orthorhombic Hf1 Mg2 Pd3 (space group No. 65)
functional: DFT (r2SCAN)
average volume per atom: 16.8 Å³/atom

cubic Br6 Cr1 Na1 Rb2 (space group No. 225)
functional: r²SCAN+U+rVV10
average volume per atom: 30.2 Å³/atom

Sr2AgZn (space group Fm-3m)
functional: DFT (r2SCAN)
average volume per atom: 29.5 Å³/atom

hexagonal Cl9 Cr2 Tl3 (space group No. 194)
functional: r²SCAN+U+rVV10
average volume per atom: 24.9 Å³/atom

C8H10N4O5 (space group P-1)
functional: r²SCAN+rVV10
average volume per atom: 9.0 Å³/atom

TaNiAl (space group Amm2)
functional: DFT (r2SCAN)
average volume per atom: 13.9 Å³/atom

hexagonal In1 Pr1 Rh1 (space group No. 189)
functional: DFT (r2SCAN)
average volume per atom: 22.8 Å³/atom

Na₂NiAlF₇ weberite
functional: r²SCAN+U
average volume per atom: 11.7 Å³/atom

LaW2Si2C (space group P4/mmm)
functional: DFT (r2SCAN)
average volume per atom: 16.4 Å³/atom

HfF4·3H2O (space group P21/c)
functional: r²SCAN+rVV10
average volume per atom: 9.0 Å³/atom

trigonal Bi2 Mg2 Ra1 (space group No. 164)
functional: r²SCAN+rVV10
average volume per atom: 35.1 Å³/atom

monoclinic C₆H₁₂CaO₁₂Zn (space group No. 15)
functional: r²SCAN+rVV10
average volume per atom: 8.9 Å³/atom
lab value: volume 9.42 Å³/atom (292 K, diffraction)

trigonal Nb10 Sn7 (space group No. 162)
functional: DFT (r2SCAN)
average volume per atom: 19.6 Å³/atom

tetragonal Co1 Hf1 Mg1 Rh1 (space group No. 99)
functional: DFT (r2SCAN)
average volume per atom: 15.5 Å³/atom

antiperovskite La₃SnC
functional: DFT (r2SCAN)
average volume per atom: 28.5 Å³/atom

K2Na2CeO4 (space group C2/m)
functional: DFT (r2SCAN)
average volume per atom: 17.8 Å³/atom

KNa2LaBr6 (space group R3)
functional: r²SCAN+rVV10
average volume per atom: 33.5 Å³/atom

ScSe2I2 (space group P-1)
functional: r²SCAN+rVV10
average volume per atom: 33.9 Å³/atom

cubic K3 S3 Sb1 (space group No. 198)
functional: r²SCAN+rVV10
average volume per atom: 29.5 Å³/atom

cubic Ni1 Sc1 Zn1 Zr1 (space group No. 216)
functional: DFT (r2SCAN)
average volume per atom: 17.2 Å³/atom

tetragonal Ba1 Ga1 Mg1 Pt2 (space group No. 119)
functional: DFT (r2SCAN)
average volume per atom: 21.8 Å³/atom

monoclinic In1 O3 Rb3 (space group No. 12)
functional: DFT (r2SCAN)
average volume per atom: 22.1 Å³/atom

hexagonal P7 Rh12 Sc2 (space group No. 174)
functional: DFT (r2SCAN)
average volume per atom: 14.1 Å³/atom

orthorhombic Nb2 Si6 V1 (space group No. 21)
functional: DFT (r2SCAN)
average volume per atom: 13.9 Å³/atom